Computed values

formula & space group & system & functional & remark & result & measured \\
\hline
Mg3Cd3Pt4Au2 & I4/mmm & - & r²SCAN & doubtful & energy of mixing from Mg3Pt2Au and Cd3Pt2Au in the P4/mmm structure 1.384 meV/atom & - \\
vanadium tungsten titanium silicide (VW$_{2}$TiSi$_{8}$) & P4/mmm & - & GGA-PBEsol & without LO-TO splitting & highest zone-center phonon frequency 424 cm-1 & - \\
Ag$_{4}$S$_{3}$SeSn$_{2}$Te$_{2}$ & P1 & - & SevenNet-0+D3(BJ) (machine-learned potential) & - & shear modulus (Hill average) 4.59 GPa; Young's modulus (Hill average) 13.35 GPa; highest zone-centre vibration of the computed cell 312.7 cm⁻¹; energy of mixing from Ag2SnSe2Te and Ag2SnS2Te in the Cmc21 structure -0.545 meV/atom; Poisson's ratio (Hill average) 0.454; longitudinal speed of sound in a polycrystal 3.139 km/s & - \\
Pt5Al & P-62m & - & r²SCAN+D3(BJ) & - & calculated band gap 0.00 eV & - \\
ReB2 & R-3m & +0.8% biaxial strain in the (10-10) plane & r²SCAN & - & lowest optical phonon at the zone centre (negative if imaginary) 83.82 cm⁻¹ & - \\
CsO$_{2}$PS & Immm & - & r²SCAN & doubtful: the cell and its end members may not have kept one structure & energy of mixing from CsPS3 and CsPO3 in the Immm structure 82.92 meV/atom & - \\
titanium chromium nitride (TiCrN$_{2}$) & P4/mmm & - & MACE-MPA-0 (machine-learned potential) & - & volume 8.8 Å³/atom & - \\
S$_{3}$SbZn & C2/m & - & r²SCAN+rVV10+SOC & - & volume 23.2 Å³/atom & - \\
Ti-Ta-Mo compound TiTa$_{2}$Mo$_{6}$ & P$\bar{3}$1m & - & EAM (force field) & - & volume 16.3 Å³/atom & - \\
HfZrZnAg & P4mm & - & PET-MAD-S 1.6 (machine-learned potential) & doubtful: it relaxed to a cell whose proportions differ from the given one's by over 8% & elastic constant C44 52.19 GPa; Poisson's ratio (Hill average) 0.333; longitudinal speed of sound in a polycrystal 4.006 km/s; transverse speed of sound in a polycrystal 2.007 km/s; elastic Debye temperature 250.7 K & - \\
OS$_{2}$Sr$_{3}$ & P$\bar{3}$m1 & - & SevenNet-0 (machine-learned potential) & without LO-TO splitting & highest zone-center phonon frequency 299 cm-1 & - \\
Ba$_{2}$PbSSe$_{3}$Sn & Pm & +1% uniaxial strain along [001] & GGA-PBEsol & - & calculated smallest direct gap 1.178 eV & - \\
SrMgPCl & P3m1 & - & MS2 & - & calculated band gap 2.49 eV & - \\
HfZrSe2Te2 & Cm & -3% biaxial strain in the (100) plane & optPBE-vdW & - & volume 28.0 Å³/atom & - \\
PtFe2 & Fm-3m & - & r²SCAN+SOC & - & net magnetic moment 2.35 μB/atom & - \\
lanthanum scandate & R3c & - & HSE & - & calculated band gap 5.89 eV & LaScO3 (Pnma): band gap 6.0 eV (onset of optical conductivity) \\
Ge$_{2}$S$_{3}$SeSn$_{2}$ & R3m & - & GGA-PBEsol & - & shear modulus (Hill average) 23.43 GPa; Young's modulus (Hill average) 60.67 GPa; elastic constant C11 104.7 GPa; elastic constant C12 25.03 GPa; elastic constant C13 34.51 GPa; elastic constant C33 58.11 GPa & - \\
Cd$_{4}$SeTe$_{4}$Zn & I$\bar{4}$m2 & -1.5% biaxial strain in the (001) plane & HSE & - & lowest optical phonon at the zone centre (negative if imaginary) 30.72 cm⁻¹ & - \\
Ti-Ni-Ga compound Ti$_{2}$Ni$_{2}$Ga & Cmmm & - & LDA & - & density of states within about 0.2 eV of the Fermi level 0.938 states/eV per atom & - \\
A15 Ta3Au & Pm-3n & - & LDA & - & density of states within about 0.2 eV of the Fermi level 1.488 states/eV per atom & - \\
sodium rhodium selenide (NaRhSe$_{2}$) & P$\bar{3}$m1 & - & GGA-PBEsol & - & hole mass (harmonic mean over directions) 1.358 m_e; shear modulus (Hill average) 30.33 GPa; Young's modulus (Hill average) 77.86 GPa; elastic constant C11 125.3 GPa; elastic constant C12 46.46 GPa & - \\
hafnium oxide & Pmn2$_{1}$ & +1.12% shear strain between [100] and [010] & evGW0@PBEsol & - & calculated band gap 5.81 eV & unstrained HfO2 (monoclinic, P21/c): band gap 5.7 eV \\
ruthenium tungsten phosphide (RuWP$_{2}$) & P6$_{3}$/mmc & - & PET-OMat-S (machine-learned potential) & - & volume 14.4 Å³/atom & - \\
copper nickel phosphide (CuNiP) & F$\bar{4}$3m & - & GGA-PBEsol & - & bulk modulus 172 GPa & - \\